Simulation summary

Within r²SCAN, iridium trifluoride [#227] is found to have a shear modulus μ of 24.7 GPa, an E-modulus of 61.2 GPa, a Poisson ratio of 0.24, a density ρ of 6.05 g/cc, a hydrostatic bulk modulus of 39.0 GPa and a universal elastic anisotropy (AU) of 0.07.
WRu₄Al₃ [#139] was studied in r²SCAN, where its shear modulus μ equals 137 GPa, its E-modulus equals 349 GPa, its Poisson ratio equals 0.27, its density ρ equals 10.2 g/cc, its hydrostatic bulk modulus equals 252 GPa and its universal elastic anisotropy (AU) equals 0.01.
Within r²SCAN, Sc₃Ir₄In [#166] is found to have a shear modulus μ of 93.6 GPa, an E-modulus of 241 GPa, a Poisson ratio of 0.29, a density ρ of 12.8 g/cc, a hydrostatic bulk modulus of 187 GPa and a universal elastic anisotropy (AU) of 0.07.
MnFeSbO₆ [#102] was studied in r2SCAN+U, where its shear modulus μ equals 113 GPa, its E-modulus equals 288 GPa, its Poisson ratio equals 0.28, its density ρ equals 5.79 g/cc, its hydrostatic bulk modulus equals 216 GPa and its universal elastic anisotropy (AU) equals 1.4.
Experimentally, TiNbAlC (alloy, P63/mmc) has a bulk modulus of 183 GPa (synchrotron XRD in diamond anvil cell). Within r²SCAN, TiNbAlC [#164] is found to have a shear modulus μ of 124 GPa, an E-modulus of 297 GPa, a Poisson ratio of 0.20, a density ρ of 5.25 g/cc, a hydrostatic bulk modulus of 165 GPa and a universal elastic anisotropy (AU) of 0.04.
Mn₂Ni₉Sn [#123] was studied in r²SCAN, where its shear modulus μ equals 90.9 GPa, its E-modulus equals 234 GPa, its Poisson ratio equals 0.29, its density ρ equals 8.98 g/cc, its hydrostatic bulk modulus equals 184 GPa and its universal elastic anisotropy (AU) equals 0.91.
Within r²SCAN, RbAlF4 [P4/mmm] is found to have a shear modulus μ of 35.9 GPa, an E-modulus of 91.0 GPa, a Poisson ratio of 0.27, a density ρ of 3.73 g/cc, a hydrostatic bulk modulus of 62.6 GPa and a universal elastic anisotropy (AU) of 1.3.
Within r2SCAN+U, Ba₃Fe₂MoO₉ [#164] is found to have a shear modulus μ of 73.4 GPa, an E-modulus of 188 GPa, a Poisson ratio of 0.28, a density ρ of 6.41 g/cc, a hydrostatic bulk modulus of 144 GPa and a universal elastic anisotropy (AU) of 0.97.
Within r²SCAN, ZrTiC [#12] is found to have a shear modulus μ of 67.1 GPa, an E-modulus of 171 GPa, a Poisson ratio of 0.28, a density ρ of 5.49 g/cc, a hydrostatic bulk modulus of 124 GPa and a universal elastic anisotropy (AU) of 1.7.
Within r2SCAN+rVV10, Al₃AsTe₃ [#8] is found to have a shear modulus μ of 26.5 GPa, an E-modulus of 66.2 GPa, a Poisson ratio of 0.25, a density ρ of 4.46 g/cc, a hydrostatic bulk modulus of 43.5 GPa and a universal elastic anisotropy (AU) of 0.81.
Within r²SCAN, ScMgAu₂Al₂ [#164] is found to have a shear modulus μ of 47.1 GPa, an E-modulus of 121 GPa, a Poisson ratio of 0.29, a density ρ of 8.05 g/cc, a hydrostatic bulk modulus of 90.5 GPa and a universal elastic anisotropy (AU) of 0.96.
NbCo₄Ru [#216] was studied in r²SCAN, where its shear modulus μ equals 98.8 GPa, its E-modulus equals 259 GPa, its Poisson ratio equals 0.31, its density ρ equals 9.65 g/cc, its hydrostatic bulk modulus equals 230 GPa and its universal elastic anisotropy (AU) equals 0.02.
Zr₂SiAsS₂ [#115] was studied in r²SCAN, where its shear modulus μ equals 60.3 GPa, its E-modulus equals 156 GPa, its Poisson ratio equals 0.29, its density ρ equals 5.49 g/cc, its hydrostatic bulk modulus equals 126 GPa and its universal elastic anisotropy (AU) equals 0.35.
Y₃Mg₃PtGe₂ [#189] was studied in r²SCAN, where its shear modulus μ equals 55.3 GPa, its E-modulus equals 135 GPa, its Poisson ratio equals 0.22, its density ρ equals 5.80 g/cc, its hydrostatic bulk modulus equals 79.3 GPa and its universal elastic anisotropy (AU) equals 0.37.
Within r²SCAN, Au₃In₂Sn₂ [#12] is found to have a shear modulus μ of 11.1 GPa, an E-modulus of 31.3 GPa, a Poisson ratio of 0.41, a density ρ of 10.6 g/cc, a hydrostatic bulk modulus of 51.7 GPa and a universal elastic anisotropy (AU) of 6.6.
PbS₃O₁₀ [#60] was studied in r²SCAN, where its shear modulus μ equals 14.4 GPa, its E-modulus equals 37.0 GPa, its Poisson ratio equals 0.28, its density ρ equals 4.00 g/cc, its hydrostatic bulk modulus equals 28.0 GPa and its universal elastic anisotropy (AU) equals 0.37.
Within r²SCAN, Ta₄Zn₃ [#191] is found to have a shear modulus μ of 121 GPa, an E-modulus of 298 GPa, a Poisson ratio of 0.24, a density ρ of 13.7 g/cc, a hydrostatic bulk modulus of 188 GPa and a universal elastic anisotropy (AU) of 0.18.
Within r²SCAN, LaPdAs [#194] is found to have a shear modulus μ of 42.1 GPa, an E-modulus of 111 GPa, a Poisson ratio of 0.31, a density ρ of 7.90 g/cc, a hydrostatic bulk modulus of 95.9 GPa and a universal elastic anisotropy (AU) of 0.20.
Within r²SCAN, Ti₃WIr₂ [#65] is found to have a shear modulus μ of 106 GPa, an E-modulus of 276 GPa, a Poisson ratio of 0.30, a density ρ of 13.1 g/cc, a hydrostatic bulk modulus of 233 GPa and a universal elastic anisotropy (AU) of 0.12.
Ni₂InGa₂ [#164] was studied in r²SCAN, where its shear modulus μ equals 54.8 GPa, its E-modulus equals 144 GPa, its Poisson ratio equals 0.31, its density ρ equals 8.17 g/cc, its hydrostatic bulk modulus equals 125 GPa and its universal elastic anisotropy (AU) equals 0.37.
BaCuInS₃ [#63] was studied in r²SCAN, where its shear modulus μ equals 25.9 GPa, its E-modulus equals 67.7 GPa, its Poisson ratio equals 0.31, its density ρ equals 5.13 g/cc, its hydrostatic bulk modulus equals 57.4 GPa and its universal elastic anisotropy (AU) equals 0.51.
Within r²SCAN, Sc₂Pd₄Zn₃ [#12] is found to have a shear modulus μ of 40.4 GPa, an E-modulus of 110 GPa, a Poisson ratio of 0.36, a density ρ of 8.48 g/cc, a hydrostatic bulk modulus of 131 GPa and a universal elastic anisotropy (AU) of 1.9.
Within r²SCAN, W5Pt3 [Cmmm] is found to have a shear modulus μ of 141 GPa, an E-modulus of 368 GPa, a Poisson ratio of 0.31, a density ρ of 20.2 g/cc, a hydrostatic bulk modulus of 319 GPa and a universal elastic anisotropy (AU) of 1.7.
Within r²SCAN, Rb₂Nb₃O₅Cl₇ [#15] is found to have a shear modulus μ of 15.8 GPa, an E-modulus of 41.1 GPa, a Poisson ratio of 0.30, a density ρ of 3.28 g/cc, a hydrostatic bulk modulus of 28.2 GPa and a universal elastic anisotropy (AU) of 3.0.
SnPO₄ [#14] was studied in r²SCAN, where its shear modulus μ equals 42.2 GPa, its E-modulus equals 100 GPa, its Poisson ratio equals 0.19, its density ρ equals 4.40 g/cc, its hydrostatic bulk modulus equals 45.9 GPa and its universal elastic anisotropy (AU) equals 0.93.
As measured, SnO (P4/nmm) has a bulk modulus of 35 GPa (powder, energy-dispersive X-ray diffraction under pressure). As measured, SnO (tetragonal, PbO (red) type, P4/nmm) has a density of 6.25 g/cm³. Within r2SCAN+rVV10, tin monoxide [#31] is found to have a shear modulus μ of 15.3 GPa, an E-modulus of 36.9 GPa, a Poisson ratio of 0.21, a density ρ of 5.88 g/cc, a hydrostatic bulk modulus of 16.8 GPa and a universal elastic anisotropy (AU) of 4.6.
Within r²SCAN, Sc5Cu4Au [P4/mmm] is found to have a shear modulus μ of 44.6 GPa, an E-modulus of 116 GPa, a Poisson ratio of 0.31, a density ρ of 6.43 g/cc, a hydrostatic bulk modulus of 99.6 GPa and a universal elastic anisotropy (AU) of 0.23.
Within r²SCAN, Hf2VS4 [C2/m] is found to have a shear modulus μ of 57.0 GPa, an E-modulus of 140 GPa, a Poisson ratio of 0.23, a density ρ of 6.82 g/cc, a hydrostatic bulk modulus of 86.7 GPa and a universal elastic anisotropy (AU) of 0.40.
Cd₂GeAs₄ [#62] was studied in r²SCAN, where its shear modulus μ equals 22.2 GPa, its E-modulus equals 58.0 GPa, its Poisson ratio equals 0.31, its density ρ equals 5.72 g/cc, its hydrostatic bulk modulus equals 49.0 GPa and its universal elastic anisotropy (AU) equals 0.33.
Within r²SCAN, Sr2MgPd4Si3 [P-4m2] is found to have a shear modulus μ of 31.1 GPa, an E-modulus of 84.2 GPa, a Poisson ratio of 0.35, a density ρ of 6.15 g/cc, a hydrostatic bulk modulus of 95.0 GPa and a universal elastic anisotropy (AU) of 0.65.
Within r²SCAN, Y2CrAuC [P4/mmm] is found to have a shear modulus μ of 63.9 GPa, an E-modulus of 159 GPa, a Poisson ratio of 0.25, a density ρ of 7.55 g/cc, a hydrostatic bulk modulus of 104 GPa and a universal elastic anisotropy (AU) of 0.58.
Y8AsP3Se4 [R-3m] was studied in r²SCAN, where its shear modulus μ equals 55.5 GPa, its E-modulus equals 136 GPa, its Poisson ratio equals 0.23, its density ρ equals 5.23 g/cc, its hydrostatic bulk modulus equals 83.8 GPa and its universal elastic anisotropy (AU) equals 0.67.